Simulation summary

Formula, Space group, Theory, Calculated band gap [eV], experiment
YZnPO, R-3m, HSE06 hybrid DFT, 2.02, -
pyrochlore Y₂V₂O₇, -, r²SCAN+U, 0.48, -
CdZnS₂, P4̄m2, HSE06 hybrid DFT, 2.52, -
K₂SrBe₂F₈, R3̄m, HSE06 hybrid DFT, 9.69, -
α-SrSiO3, C2/c, HSE06 hybrid DFT, 6.40, -
monoclinic K₃YF₆, -, HSE06 hybrid DFT, 8.74, -
Y₄GeS₃, R3̄m, r2SCAN meta-GGA, 0.00, -
Li₃AgF₆, R3, HSE06 hybrid DFT, 2.88, -
Sr2ZnTeO6, P21/c, HSE06 hybrid DFT, 3.54, "Sr2ZnTeO6 (C2/m): band gap 4.14 eV (powder, 298 K, diffuse reflectance)"
MgSiAsP, I212121, DD-RSH-CAM with spin-orbit coupling, 2.00, -
NaMgAs, P4/nmm, HSE06 hybrid DFT, 1.78, -
K₂MgGeSe₄, I4̄2m, HSE06 hybrid DFT, 2.91, -
ZnAlAsS, R3m, HSEsol, 2.17, -
fresnoite-type Cs₂V₃O₈, -, r2SCAN meta-GGA, 1.28, -
CdSiAsP, I2₁2₁2₁, DD-RSH-CAM with spin-orbit coupling, 1.82, -
Ca₃AlN₃, P2₁/c, GW (G₀W₀@HSE06), 4.15, -